## LaIBr2 (space group Cmc2_1, no. 36), -1% uniaxial deformation along [100]
r²SCAN+D3(BJ) results
remark: without LO-TO splitting
highest zone-center phonon frequency: 169 cm⁻¹

## CuRuZr4 (space group Cmmm, no. 65), -1% (100) biaxial strain
DFT (PBEsol) results
remark: without LO-TO splitting
highest zone-center phonon frequency: 233 cm⁻¹

## TcCsF6 (space group Fm-3m, no. 225)
SevenNet-0 (machine-learned potential) results
remark: without LO-TO splitting
highest zone-center phonon frequency: 581 cm⁻¹

## RhLiNa2Cl6 (space group R3, no. 146), +1.6% uniaxial deformation along [0001]
DFT (PBEsol) results
remark: without LO-TO splitting
highest zone-center phonon frequency: 331 cm⁻¹

## Sr3PBr3 (space group Pm-3m, no. 221)
DFT (PBEsol) results
remark: without LO-TO splitting
highest zone-center phonon frequency: 191 cm⁻¹

## In2LiNaSe4 (space group I-4, no. 82), in the unit cell of NaLiGa2Se4
DFT (PBEsol) results
remark: without LO-TO splitting
highest zone-center phonon frequency: 384 cm⁻¹

## CuSiAsO (space group R3m, no. 160)
DFT (r2SCAN) results
remark: without LO-TO splitting
highest zone-center phonon frequency: 924 cm⁻¹

## Ba2H3Br (space group P-3m1), +3% shear strain between [11-20] and [1-100]
DFT (r2SCAN) results
remark: without LO-TO splitting
highest zone-center phonon frequency: 912 cm⁻¹

## Ti2NAs (space group P6_3/mmc, no. 194)
PET-OMat-S (machine-learned potential) results
remark: without LO-TO splitting
highest zone-center phonon frequency: 511 cm⁻¹

## Ca2NbN3 (space group C2/c)
hybrid DFT (HSE06) results
remark: without LO-TO splitting
highest zone-center phonon frequency: 779 cm⁻¹

## GaMnGe (space group P4/nmm, no. 129), -1.6% uniaxial deformation along [100]
DFT (PBEsol) results
remark: without LO-TO splitting
highest zone-center phonon frequency: 280 cm⁻¹

## B2NP (space group I-42d, no. 122), at 1.5 GPa
DFT (PBEsol) results
remark: without LO-TO splitting
highest zone-center phonon frequency: 930 cm⁻¹

## Hf2CSn MAX phase (space group P63/mmc), +2.25% shear strain between [1-100] and [0001]
PET-OMat-S (machine-learned potential) results
remark: without LO-TO splitting
highest zone-center phonon frequency: 587 cm⁻¹

## Fe2P-type Pd2Ge
hybrid DFT (HSE06) results
remark: without LO-TO splitting
highest zone-center phonon frequency: 240 cm⁻¹

## GaAgCaSe2S (space group P1, no. 1)
PET-OMat-S (machine-learned potential) results
remark: without LO-TO splitting
highest zone-center phonon frequency: 334 cm⁻¹

## Z phase (CrNbN), +2% uniaxial deformation along [001]
DFT (r2SCAN) results
remark: without LO-TO splitting
highest zone-center phonon frequency: 571 cm⁻¹

## Zr3PdAl3Si2 (space group P-62m)
PET-OMat-S (machine-learned potential) results
remark: without LO-TO splitting
highest zone-center phonon frequency: 347 cm⁻¹

## BaP2 (space group I4_1/amd, no. 141)
PET-MAD-S 1.6 (machine-learned potential) results
remark: without LO-TO splitting
highest zone-center phonon frequency: 314 cm⁻¹

## W4VTa3 (space group P4/mmm, no. 123)
PET-OMAD-S (machine-learned potential) results
remark: without LO-TO splitting
highest zone-center phonon frequency: 288 cm⁻¹

## SiO2 (space group Ibam, no. 72), at 6 GPa
PET-MAD-S 1.6+D3(BJ) (machine-learned potential) results
remark: without LO-TO splitting
highest zone-center phonon frequency: 1066 cm⁻¹
expt.: SiO2 (rutile (stishovite), P42/mnm) at ambient pressure: highest zone-centre phonon 967 cm⁻¹ (Raman scattering)

## BiIn4Sb3 (space group I4mm, no. 107)
DFT (LDA) results
remark: without LO-TO splitting
highest zone-center phonon frequency: 149 cm⁻¹

## WCaO4 (space group I4_1/a, no. 88), at 12 GPa
DFT (r2SCAN) results
remark: without LO-TO splitting
highest zone-center phonon frequency: 951 cm⁻¹
expt.: WCaO4 (scheelite, I41/a) at ambient pressure: highest zone-centre phonon 912 cm⁻¹ (quoted from earlier observation)

## SrGeSb2O8 (space group C2/m, no. 12)
CAM-B3LYP results
remark: without LO-TO splitting
highest zone-center phonon frequency: 879 cm⁻¹

## chalcopyrite InCuTe2, -2% uniaxial deformation along [100]
DFT (PBEsol) results
remark: without LO-TO splitting
highest zone-center phonon frequency: 183 cm⁻¹